DFT results

NaO2 (space group Pnnm) by r²SCANh → volume per atom 13.1 A^3/atom; vs lab value: volume 13.53 Å³/atom (diffraction)